Calculated properties

compound	symmetry	case	functional	remark	result	experiment
orthorhombic ordered Hf0.5Ti0.5Si2(010) slab	Amm2, No. 38	3.6 Å thick film	PBEsol	-	specific surface energy 2.2 J/m2	-
RbKTiCl6	F-43m	-	LDA	doubtful: the cell and its end members may not have kept one structure	E_mix (ref. K2TiCl6 and Rb2TiCl6, both Fm-3m) 1.115 meV atom⁻¹	-
rhombohedral AlScIn2O6	R3, No. 146	-	PBEsol	-	relative permittivity εr (electronic contribution, averaged over directions) 4.494; zero-frequency electronic refractive index (directional average) 2.120; double refraction (ne − no) -0.080	-
zinc-blende gallium bismide(110) slab	-	9.0 Å thick film	PET-OMAD-S (machine-learned potential)	-	specific surface energy 0.4 J/m2	-
monoclinic NbTiGeSi3(100) slab	C2, No. 5	6.3 Å thick film	PBEsol	-	near-Fermi-level density of states (DOS, window half-width ≈ 0.2 eV) 0.607 states/eV per atom	-
tetragonal Al2AgNiRu	I4mm, No. 107	neutral antisite Ni on the Ru sublattice, 25-atom simulation cell	PBE	-	mean radial displacement of the defect's first coordination shell (positive outward) -0.017 Å; largest host-atom relaxation distance 0.090 Å	-
α-quartz silicon(IV) oxide(0001) slab	-	9.2 Å thick film	HSE06	-	calculated bandgap energy 5.2 eV	bulk SiO2 (quartz, P3121): band gap 9.0 eV (approximate)
hexagonal ordered Mo0.75W0.25O2	P-6m2, No. 187	-	PBE+D3(BJ)	doubtful: the cell and its end members may not have kept one structure	E_mix (ref. WO2 and MoO2, both P63/mmc) 0.271 meV atom⁻¹	-
trigonal VGaRb4F12	P-3m1, No. 164	neutral O in an interstitial position, 36-atom cell, chemical potentials of the pure elements	PBEsol	-	E_form 2.0 eV	-
monoclinic aluminum orthotantalate (AlTaO4)	C2/m, No. 12	(001) surface plane, 18.6 Å thick film	PBE0@PBE	-	electron affinity 2.1 eV	-
tetragonal disodium acetylide (NaC)	I41/acd, No. 142	-	AM05	-	calculated bandgap energy 3.5 eV	-
monoclinic ordered Ge0.5Si0.5O2(001) slab	P21/c, No. 14	9.4 Å thick film	PW91	doubtful: it includes the strain energy of another functional's geometry	specific surface energy 1.6 J/m2	-
hexagonal tungsten silicide(0001) slab	-	11.1 Å thick film	PW91	doubtful: it includes the strain energy of another functional's geometry	specific surface energy 1.8 J/m2	-
Ni2SeTe	P4mm	sheet, 3 layers	LDA	doubtful	work function Φ 5.1 eV	-
cubic strontium monoselenide (SrSe)	Fm-3m, No. 225	-	PBE0	-	calculated maximum bandgap in the neighbourhood of the Fermi energy 3.700 eV; calculated gap between the highest occupied and lowest unoccupied levels 3.700 eV	band gap 3.81 eV (NaCl type, single crystal, 2 K, indirect, X conduction band to Γ valence band)
trigonal ZnCd2Te3(11-20) slab	P3m1, No. 156	4.6 Å thick film	LDA	-	electron affinity 3.5 eV	-
wurtzite aluminium antimonide(10-10) slab	P63mc, No. 186	3.8 Å thick film	AM05	doubtful: it includes the strain energy of another functional's geometry	specific surface energy 0.5 J/m2	-
wurtzite magnesium monoxide(11-20) slab	-	5.0 Å thick film	HSE06	-	calculated minimum direct band gap 4.196 eV	bulk MgO (Fm-3m): band gap 7.77 eV (reflectance)
tetragonal Al2Au2Pr	P4/nmm, No. 129	-	PBEsol	-	spin polarization ratio near the Fermi energy 77.04 %; maximum spin magnetic moment on a single atom 2.020 μB	-
CrAu4	I4/m	(110) surface, 13.8 Å film	PBEsol	-	magnetization M 0.8 μ_B/atom	-
orthorhombic Mo2WTaS8	Pmm2, No. 25	-	PBE	-	near-Fermi-level density of states (DOS, window half-width ≈ 0.4 eV) 0.227 states/eV per atom	-
tetragonal ordered Al0.25In0.75	I4/mmm, No. 139	-	PBEsol	-	volume per atom 24 Å³/atom	-
Cs4Sb3AsP2	Cm	-	r²SCAN	doubtful: it includes the strain energy of another functional's geometry	E_mix (ref. Cs4Sb3P3 and Cs4Sb3As3, both Cm) 17.74 meV atom⁻¹	-
tetragonal Pd2Co3	I4/mmm, No. 139	-	PBE	-	magnetization M 1.2 μ_B/atom	-
cubic ordered SrZr0.5Ti0.5O3	Fm-3m, No. 225	-	PBE	doubtful: it includes the strain energy of another functional's geometry	E_mix (ref. SrTiO3 and SrZrO3, both Pm-3m) 1.657 meV atom⁻¹	-
zinc-blende aluminum monophosphide	-	neutral H in an interstitial position, P-rich case, periodic cell with 54 atoms	r²SCAN	doubtful	E_form 2.1 eV	-
1T-HfSe2	P-3m1	sheet, 1 layer	HSE06@PBE	-	electron affinity 4.6 eV	-
titanium monoaluminide (TiAl)	-	(110)-oriented slab, roughly 8 Å in thickness, a {100} face of the cubic parent, outermost aluminum substituted with platinum	r²SCAN	-	near-Fermi-level density of states (DOS, window half-width ≈ 0.2 eV) 0.835 states/eV per atom; spin polarization ratio near the Fermi energy 5.56 %; maximum spin magnetic moment on a single atom 1.097 μB	-
orthorhombic ordered YSc1.5Al0.5N3	Pmmm, No. 47	-	PBE	-	average distance between Al and its 6 nearest neighbours 2.266 Å	-
MnP-type nickel monosilicide(001) slab	Pnma, No. 62	8.4 Å thick film	PBE	-	average nearest-neighbor distance 2.284 Å; height difference between the highest and lowest nuclei in the film 7.176 Å; smallest interatomic separation 2.262 Å	-
cubic Nb4GaSe8	F-43m, No. 216	-	PET-OMat-S (machine-learned potential)	-	ΔEf -0.8 eV atom⁻¹	-
α-germanium(II) sulfide	-	nanosheet, N = 4 layers	rev-vdW-DF2	-	average nearest-neighbor distance 2.443 Å; geometric thickness (center to center of the outermost atoms) 18.39 Å; mean interlayer spacing ⟨d⟩ 5.258 Å	-